Simulation summary

compound	theory	largest spin moment on one atom [μB]	measured
beta-manganese pyrovanadate	PBE+U	4.538	Mn2V2O7 (alpha, triclinic, P-1): ordered moment = 5.19 μB (single crystal, for Mn, 4 K, single-crystal neutron diffraction refinement)